Calculated properties

Calculations on Cl substituting for Se in CdZnSeTe (Pmm2) (1 in 8) with PBE+D3(BJ) yield a calculated maximum gap around the Fermi energy of 0.620 eV and a calculated HOMO-LUMO energy gap ΔEHL of 0.000 eV.
Calculations on the CoNiSi2(001) surface (P2_1) (13.3 Å film) with PBEsol yield a surface energy of 1.53 J m-2.
Calculations on the (010) surface of AgCuGeSe3 (Cm) (8.2 Å film) with PBE yield an electron affinity (EA) of 4.62 eV.
With LDA, we obtain for the (110) surface of ZrSnS4 (Imma) (5.1 Å film) an ionization potential of 6.16 eV.
With MACE-MPA-0 (machine-learned potential), we obtain for the (11-20) surface of ScCuTe2 (P3m1) (8.5 Å film) a surface energy of 0.39 J m-2.
With vdW-DF-C09, we obtain for a neutral Cd vacancy (site 3 of 4) in Cd4SSe3 (P3m1) (32-atom cell) a calculated maximum gap around the Fermi energy of 0.772 eV and a calculated HOMO-LUMO energy gap ΔEHL of 0.000 eV.
Calculations on the Ge(001) surface (P4_32_12) (7.2 Å film, hydrogen-capped) with GLLB-SC yield a calculated energy band gap of 2.18 eV.
With HSE06@PBE, we obtain for the zinc-blende HfC(110) surface (F-43m) (14.1 Å film) a calculated energy band gap of 0.87 eV.
Calculations on Ba6PbSnO2 (P4/mmm) with LDA yield a theoretical density of 6.362 g/cm^3, an average nearest-neighbor distance ⟨dNN⟩ of 2.902 Å, a lattice parameter a of 5.362 Å, a c-axis length of 10.73 Å and a mean Ba–neighbor distance (2 nearest neighbors) of 2.681 Å.
With HSE06, we obtain for a sheet of SnS a calculated energy band gap of 2.11 eV.
Calculations on MgCdO2 (Pm) with r2SCAN yield a theoretical density of 4.994 g/cm^3, an average nearest-neighbor distance ⟨dNN⟩ of 2.020 Å, a lattice parameter a of 5.883 Å, a b of 3.376 Å, a c-axis length of 8.475 Å and an interaxial angle β in the conventional cell of 90.07 degrees.
Calculations on WSe2 (P6_3/mmc) (under -4.5% of biaxial strain in the (0001) plane) with PBE+D3(BJ) yield a lattice parameter a of 3.133 Å and a c-axis length of 13.03 Å. As measured, unstrained WSe2 (2H, P63/mmc) has a = 3.286 Å.
With PBEsol, we obtain for the WC-type NbN(11-20) surface (5.9 Å film) a vacuum work function of 4.09 eV. Measurements on NbN (phase not stated) find a work function of 3.92 eV.
Calculations on CuGaI4 (C2/m) with PET-OMat-S+D3(BJ) (machine-learned potential) yield an enthalpy of formation of -0.53 eV atom⁻¹.
Calculations on MgSb2O6 (P42/mnm) with LDA (remark: doubtful: it includes the strain energy of another functional's geometry) yield an enthalpy of formation of -2.18 eV atom⁻¹. In the lab, MgSb2O6 (P42/mnm) shows a formation enthalpy of -1733 kJ/mol (at 298 K, from the Gibbs energy and entropy).
Calculations on a neutral O monovacancy (V(O)) (site 2 of 2) in layered Li2MnO3 (C2/m) (36-atom cell) with PBEsol yield an average outward relaxation of the first-neighbor shell around the defect of 0.106 Å and a greatest distance moved by any host atom of 0.192 Å.